First-principles data

| Compound | Space group | Case | experiment | Method | Calculated band gap [eV] |
|---|---|---|---|---|---|
| NaCl | - | biaxially strained by +0.75% in the (001) plane | unstrained NaCl (Fm-3m): band gap = 8.7 eV (single crystal, direct) | DFT-HSE06 | 6.6 |
| wurtzite ZnSe | - | - | band gap = 2.8 eV (wurtzite, 0 K, direct) | MS2 | 1.7 |
| SiGe | P-3m1 | +1.2% uniaxial strain along [0001] | Si0.5Ge0.5 (alloy, amorphous): optical gap = 1.43 eV (film, hydrogenated a-Si,Ge:H, about 50 at.% Ge, magnetron sputtered, Tauc plot) | GFN1-xTB (tight binding) | 0.0 |
| 3C-SiC | F-43m | +1% biaxial strain in the (001) plane, other dimensions held | unstrained SiC (β (cubic, diamond-type), F-43m): band gap = 2.2 eV | HSEsol | 2.1 |
| TiS₂ | I4₁/amd, No. 141 | - | TiS2 (P-3m1): band gap = 0.2 eV (approximate, degenerate semiconductor) | DFT-PBE | 0.0 |
| RbKH₂ | P4/mmm, No. 123 | - | - | HSE06@PBE | 3.8 |
| rock-salt MgSe | Fm3̄m, No. 225 | - | MgSe (zinc blende, F-43m): band gap = 4.05 eV (300 K) | DFT-r2SCAN | 2.5 |
| TiWRuIr | P4mm, No. 99 | - | - | DFT-r2SCAN | 0.0 |
| BaAlSiH | P3m1, No. 156 | under uniaxial strain of -2.4% in the [0001] direction | - | GLLB-SC | 1.5 |
| rock-salt SrS | Fm3̄m, No. 225 | biaxially strained by +1.5% in the (111) plane | unstrained SrS (rock salt, Fm-3m): band gap = 4.3 eV (indirect) | HSE06@PBE | 3.4 |
| Hg₂STe | P3m1, No. 156 | in the Cd₂STe lattice | - | PBE0 | 0.0 |
| LiBaAs | P6̄m2, No. 187 | - | - | WC | 0.5 |
| Rb₂BrCl | P4/mmm, No. 123 | - | - | HSE06@PBE | 5.8 |
| antifluorite Li₂O | - | biaxially strained by -3% in the (001) plane | unstrained Li2O (Fm-3m): band gap = 8.0 eV | HSE06@PBE | 6.7 |
| zinc-blende CdSe | F-43m | +0.5% biaxial strain in the (001) plane | unstrained CdSe (zincblende, F-43m): band gap = 1.7 eV (300 K) | HSEsol | 1.4 |
| PtNiSi₄ | R3̄m, No. 166 | - | - | LDA (VWN) | 0.0 |